According to SevenNet-0+D3(BJ) (machine-learned potential), gamma-GaSe (R3m) (under biaxial strain of +2% in the (0001) plane, other dimensions fixed) has an energy relative to the unstrained cell of 6.345 meV/atom and a mean in-plane stress, positive in tension of 1.957 GPa.
At the SevenNet-0+D3(BJ) (machine-learned potential) level, InAlO3 (R3m) shows an elastic constant C11 of 115.4 GPa, an elastic constant C12 of 185.6 GPa, an elastic constant C13 of 55.91 GPa, an elastic constant C33 of 60.49 GPa and an elastic constant C44 of -17.77 GPa.
At the SevenNet-l3i5 (machine-learned potential) level, ScInSiGeO7 (C2) (C2 order with 0% unlike pairs) shows an energy relative to the P1 order of 0.440 meV/atom.
According to GGA-PBEsol, PtNi4Zn5 (C2/m) (+1.5% uniaxial strain along [100]) has a computed band gap of 0.00 eV.
According to GGA-PBEsol, orthorhombic intermetallic RuRhCo2 (Cmmm) ((001) plane strained biaxially by +0.8%) has a longest distance from Co to its first shell of neighbours of 2.606 Å and a strain normal to the (001) plane of -0.510 %.
At the GGA-PBE level, Ca2HfSnO6 (Amm2) (remark: doubtful) shows a hole mass (harmonic mean over directions) of 1.660 m_e.
At the GGA-PBE level, α-NaVO3 (C2/c) ((001) plane strained biaxially by +1%) shows a lattice constant a of 10.94 Å, a lattice constant b of 9.886 Å, a lattice constant c of 5.960 Å, a density of 2.685 g/cm³, a mean distance to the nearest neighbour of 1.836 Å and a shortest distance from Na to its first shell of neighbours of 2.393 Å. In experiments on NaVO3 (C2/c), a = 10.543, b = 9.458, c = 5.876 Å (powder XRD, on the paper's own axes). In experiments on unstrained NaVO3 (α, monoclinic, C2/c), the density is 2.91 g/cm³ (single crystal, directly measured).
According to rSCAN, a 2D sheet of cadmium oxide CdO (biaxial strain ε∥ = +2.4%) (remark: doubtful) has an energy relative to the unstrained cell of 25.46 meV/atom and a mean in-plane stress, positive in tension of 3.275 N/m.
At the PET-OMat-S (machine-learned potential) level, a sheet of Bi2InSbTe6 (+2% biaxial strain in its plane) shows an energy relative to the unstrained cell of 5.057 meV/atom and a mean in-plane stress, positive in tension of 1.157 N/m.
According to GGA-PBEsol, hexagonal tantalum tin sulfide Ta3SnS6 (P6_3/mcm) (under biaxial strain of +2% in the (11-20) plane, other dimensions fixed) has a density of states within about 0.4 eV of the Fermi level of 0.262 states/eV per atom, an energy relative to the unstrained cell of 7.974 meV/atom and a mean in-plane stress, positive in tension of 3.091 GPa.
According to WC, zinc-blende SiC (uniaxially strained by +1.2% along [001]) has a hole mass (harmonic mean over directions) of 0.513 m_e, an energy relative to the unstrained cell of 1.345 meV/atom and a uniaxial stress, positive in tension of 3.908 GPa. In experiments on unstrained SiC (3C, F-43m), the hole mass is 0.45 m_e.
At the MACE-MPA-0 (machine-learned potential) level, chalcopyrite CuInS2 (I-42d) shows a volume of 21.9 Å³ per atom. In experiments on CuInS2 (I-42d), the volume is 21.22 Å³/atom (diffraction).
At the rigid-ion Morse (force field) level, orthorhombic Ti2SnSiO8 (Pmmm) (pressure: 16 GPa) shows a volume of 9.7 Å³ per atom.
At the r²SCAN level, FeB-type YPt (Pnma) (+1.2% uniaxial strain along [001]) shows a density of states within about 0.2 eV of the Fermi level of 0.588 states/eV per atom, an energy relative to the unstrained cell of 0.849 meV/atom and a uniaxial stress, positive in tension of 1.057 GPa.
According to PBE0@PBE, trigonal SnSi5C6 (P3m1) has a computed smallest direct gap of 4.155 eV.
At the GGA-PBEsol level, V2SnGe (Pmmm) (at 12 GPa) shows a computed band gap of 0.00 eV.
At the rev-vdW-DF2 level, tetradymite-type Sb2SeTe2 (uniaxially strained by +0.75% along [11-20]) shows a volume of 30.9 Å³ per atom. Measurements on unstrained Sb2SeTe2 (R-3m) find a volume of 30.32 Å³/atom (302 K, diffraction).
According to PET-MAD-S 1.6 (machine-learned potential), trigonal hafnium niobium molybdenum nitride HfNb2Mo3N6 (P3m1) has a formation energy of -0.88 eV per atom.
According to GGA-PBE, monoclinic GeHf5N8 (Pm) has a mean distance from the Hf site to its 4 nearest neighbours of 2.066 Å.
According to SevenNet-0 (machine-learned potential), CaCN2 (R-3m) (+1% biaxial strain in the (0001) plane) has a volume of 15.1 Å³ per atom. Experimentally, unstrained CaCN2 (R-3m) has a volume of 14.54 Å³/atom (diffraction).
At the GGA-PBEsol level, hexagonal sodium niobium selenide NaNbSe2 (P6_3/mmc) ((0001) plane strained biaxially by +1.2%) shows a volume of 20.2 Å³ per atom. In the lab, unstrained NaNbSe2 (P63/mmc) shows a volume of 20.10 Å³/atom (diffraction).
At the HSE06@PBE level, cubic perovskite PbSnO3 shows a computed band gap of 3.08 eV. Experimentally, PbSnO3 (Fd-3m) has a band gap of 2.8 eV (powder, UV-vis diffuse reflectance).
According to SevenNet-l3i5 (machine-learned potential), trigonal InGa2PAs2 (P3m1) has a formation energy of -0.29 eV per atom.
At the WC level, a 2D sheet of tin selenide SnSe (biaxial strain ε∥ = +2%) shows an ionization energy of 4.60 eV.
At the GGA-PBEsol level, tetragonal tungsten oxide WO3 (P4/nmm) shows a computed smallest direct gap of 0.542 eV. In experiments on WO3 (P21/c), the smallest direct gap is 3.5 eV (direct optical gap, photoelectrochemical).
According to SevenNet-l3i5+D3(BJ) (machine-learned potential), orthorhombic bismuth tantalum oxide BiTaO4 (Cmc2_1) (uniaxial strain ∥ [100]: +1.5%, transverse dimensions constant) has an energy relative to the unstrained cell of 3.633 meV/atom and a uniaxial stress, positive in tension of 5.478 GPa.
At the PET-OMat-S (machine-learned potential) level, Al2RuFeO6 (R3) shows an elastic constant C44 of 85.46 GPa, a Poisson's ratio (Hill average) of 0.287, a longitudinal speed of sound in a polycrystal of 7.608 km/s, a transverse speed of sound in a polycrystal of 4.159 km/s and an elastic Debye temperature of 643.8 K.
According to PET-OMat-S+D3(BJ) (machine-learned potential), tetragonal BiOCl (P4/nmm) (remark: without LO-TO splitting) has a highest zone-center phonon of 483 cm⁻¹.
According to HSE06@PBE, hexagonal ordered In0.5Ga0.5Se (P6_3mc) has a computed smallest direct gap of 1.064 eV.
At the PET-OMAD-S (machine-learned potential) level, arsenopyrite FeAsS shows a volume of 13.9 Å³ per atom. As measured, FeAsS (P21/c) has a volume of 14.62 Å³/atom (diffraction).
According to r²SCAN, trigonal lead tin carbide PbSn2C3 (P3m1) (uniaxially strained by -1% along [0001]) has a computed band gap of 0.27 eV.
At the PET-OMAD-S (machine-learned potential) level, trigonal intermetallic AuPd2 (P-3m1) shows a volume of 15.4 Å³ per atom.